Computed values

Crystal, Space group, Method, Cell volume per atom [Å^3/atom], experimental value
Y4Sn3, I-43d, r²SCAN, 28.7, -
CoPaGe, "Pnma, #62", r²SCAN, 18.3, -
AgRb3O2, "C2/c, #15", r²SCAN, 26.0, AgRb3O2 (P212121): volume = 24.55 Å³/atom (diffraction)
Pd3AgO4, "Pm-3n, #223", PBEsol, 11.6, -
Pd6Eu2B, "Fm-3m, #225", r²SCAN, 16.7, -
NaOH, Pnma, PBE, 12.7, NaOH (P21/m): volume = 10.98 Å³/atom (diffraction)
PCl6Br3, "P1, #1", r2SCAN+D4, 32.1, -
PdI2Br2, Pbam, rev-vdW-DF2, 30.3, -
Eu2H3S3Cl, "Pm, #6", r²SCAN, 21.2, -
Cr2O5, "C2/c, #15", r2SCAN+U, 12.5, -
KAuS2, Pmmm, PBEsol, 25.8, -
double perovskite WCaBa2O6, "Fm-3m, #225", r2SCAN+U, 14.9, WCaBa2O6 (I4/m): volume = 14.76 Å³/atom (diffraction)
ordered Mg0.5Cd0.5Pt, "P4/mmm, #123", r²SCAN, 16.3, -
OsCaSb, "Pnma, #62", r²SCAN, 21.5, -
FeK3O4, "Pnma, #62", r2SCAN+U, 16.8, volume = 17.15 Å³/atom (diffraction)
double perovskite ReCaSr2O6, -, r²SCAN, 13.8, -